Computed values

Crystal, Symmetry, Case, Functional, Remark, Calculated band gap [eV], experiment
diamond cubic Si, Fd-3m, "(111) surface, 15.8 Å film, hydrogen-capped", HSE06, -, 1.55, "bulk Si (diamond cubic, Fd-3m): band gap 1.12 eV (300 K, absorptance spectroscopy with Tauc analysis)"
HfSi2N4, I-42d, -, PBEsol, doubtful, 3.11, -
Ga₂TeSe, "Cm, #8", "free-standing 2D crystal, 2-layer", HSE06@PBE, -, 1.91, "GaTe0.5Se0.5 (alloy, monoclinic, C2/m): band gap 1.8 eV (nanostructure, photoluminescence)"
BaPI(010) surface, "Cc, #9", 5.1 Å thick, revPBE+D3(BJ), "doubtful: the cells may differ in a second way, such as a distortion that only some of them made, so their differences needn't come from the stated change", 1.20, -